First-principles data

Crystal; Space group; Case; Functional; Remark; Result; experiment
cubic perovskite TlNiF3; Pm-3m; -; PBEsol+U; -; "mh* (harmonic average over directions) 1.602 m_0; highest spin moment of any atom 1.764 Bohr magnetons"; -
Ta₂Ge₃; C2/m; -; PET-OMat-S (machine-learned potential); -; E_form -0.11 eV atom⁻¹; -
AgYPo₂; Fd-3m; -; TASK; -; calculated bandgap energy 1.62 eV; -
Ti4Se6TeS; P1; -; rVV10; -; density of states N(E) averaged over approximately EF ± 0.4 eV 0.388 states/eV per atom; -
ZrTiV₃Fe; R3m; -; PET-OMat-S (machine-learned potential); -; wavenumber of the lowest-lying optical phonon at the Brillouin zone centre (negative if imaginary) 129.7 cm⁻¹; -
V₂Fe; I4/mmm; -; PET-OMat-S (machine-learned potential); without LO-TO splitting; top zone-centre optical mode 344 cm⁻¹; -
BaGa₂B₂O₇; Cmcm; -3% biaxial strain parallel to (001); HSE06; -; cell volume per atom 12.0 A^3/atom; unstrained BaGa2B2O7 (Cmcm): volume = 12.36 Å³/atom (diffraction)
MgCdZn2O4; Pmm2; -; MACE-MPA-0 (machine-learned potential); -; "Voigt–Reuss–Hill shear modulus 33.92 GPa; polycrystalline Young's modulus (Hill) 92.15 GPa; Poisson's ratio (Hill) 0.358; isotropic aggregate VP 5.459 km s⁻¹; S-wave velocity of the polycrystalline material 2.564 km s⁻¹; Debye temperature derived from elastic moduli 362.4 K"; -
SrAg₆As₂; P4/mmm; -; HSE06; -; calculated bandgap energy 0.00 eV; -
KLaTi₂O₆; Amm2; using the KLaZr₂O₆ cell parameters; SCAN; -; conduction-band effective mass 1.90 m_0; -
Mn4Pt2CuAg; C222; -; PBEsol; -; "density of states N(E) averaged over approximately EF ± 0.2 eV 0.425 states/eV per atom; spin polarisation of the electronic states near the Fermi level -0.38 %; highest spin moment of any atom 3.463 Bohr magnetons"; -
CuBiTe₂; I-42d; -; r²SCAN; -; E_form -0.06 eV atom⁻¹; CuBiTe2 (phase not stated): formation enthalpy = -61.3 kJ/mol (298 K, EMF)
Sr₄Sn₃Si; Pmm2; +1.5% strain applied along the [001] axis; PBEsol; -; "density of states N(E) averaged over approximately EF ± 0.2 eV 0.461 states/eV per atom; elastic strain energy 1.345 meV atom⁻¹; uniaxial stress (+ tensile, − compressive) 0.871 GPa"; -
Ni₃CdAl₂; P4/mmm; -; r²SCAN; -; cell volume per atom 12.7 A^3/atom; -
Cu₃HgZn; C2/c; -; HSE06; -; cell volume per atom 14.3 A^3/atom; -
cubic Mg₂Ge; -; -; HSE06; -; calculated bandgap energy 0.53 eV; band gap = 0.54 eV (antifluorite, 298 K)